Calculations on a 2D slab of Bi$_{2}$ScSbTe$_{6}$ with MS2 yield a calculated minimum direct band gap of 1.346 eV.
Calculations on gallium aluminum antimonide (GaAl$_{2}$Sb$_{3}$) (#156) (+2.4% biaxial strain parallel to (10$\bar{1}$0)) with HSE03 yield a calculated bandgap of 0.83 eV.
Calculations on TiMoN (I-4m2) with r²SCAN yield a density of electronic states g(E) within roughly 0.2 eV on either side of the Fermi level of 0.466 states/eV per atom.
Calculations on PdPtPI (P3m1) with PBE yield a volume per atom of 20.3 Å³ per atom.
With MACE-MPA-0 (machine-learned potential), we obtain for Si$_{2}$CN$_{4}$ (#41) (+2.4% biaxial strain parallel to (001)) a ΔE vs. the undeformed cell of 19.57 meV atom⁻¹ and an average in-plane normal stress (+ tensile, − compressive) of 9.267 GPa.
With B3LYP, we obtain for indium gallium antimonide (InGa$_{3}$Sb$_{4}$) (#215) (-2.25% biaxial strain parallel to (111)) (remark: doubtful: the run may have ended in a false, metastable or unconverged electronic or spin state) a calculated minimum direct band gap of 0.596 eV. Measurements on unstrained Ga0.75In0.25Sb (alloy, F-43m) find a band gap of 0.5 eV (polycrystal, 300 K, electrical and optical).
With r²SCAN, we obtain for GaAl3N4 (Pm) (Pm order with 42% unlike pairs) a volume per atom of 10.6 Å³ per atom.
With PBE+rVV10L, we obtain for LuCuSn (P63mc) (+1.6% biaxial strain in the (10-10) plane) a density of electronic states g(E) within roughly 0.2 eV on either side of the Fermi level of 0.154 states/eV per atom.
Calculations on SiGe (#156) with GW (G0W0 from PBE) yield a calculated minimum direct band gap of 1.153 eV.
Calculations on WGeSi (P4/mmm) with r²SCAN yield a density of electronic states g(E) within roughly 0.2 eV on either side of the Fermi level of 0.131 states/eV per atom.
Calculations on Pb2ZrHfO6 (P4mm) (on the lattice of Pb2ZrTiO6) with PBE yield a calculated bandgap of 2.24 eV.
Calculations on PbSi$_{5}$N$_{8}$ (#166) with PET-OMat-S (machine-learned potential) yield a ΔH$_{f}$ of -0.41 eV atom⁻¹.
Calculations on BaSrHfSnO$_{6}$ (#47) (+1.6% uniaxial deformation along [010]) with r²SCAN+SOC yield a volume per atom of 14.1 Å³ per atom.
Calculations on defect chalcopyrite cadmium aluminum selenide (#82) (under biaxial strain of +2.4% in the (001) plane, other dimensions fixed) with SevenNet-0 (machine-learned potential) yield a ΔE vs. the undeformed cell of 5.932 meV atom⁻¹ and an average in-plane normal stress (+ tensile, − compressive) of 1.435 GPa.
Calculations on stannic oxide (#137) with SevenNet-0 (machine-learned potential) yield a volume per atom of 12.0 Å³ per atom. Experiment gives SnO2 (P42/mnm) a volume of 11.92 Å³/atom (diffraction).
Calculations on magnesium cadmium zinc selenide (MgCd$_{2}$ZnSe$_{4}$) (#160) (with the lattice vectors of MgCd$_{2}$ZnS$_{4}$) with LDA yield a calculated bandgap of 1.14 eV.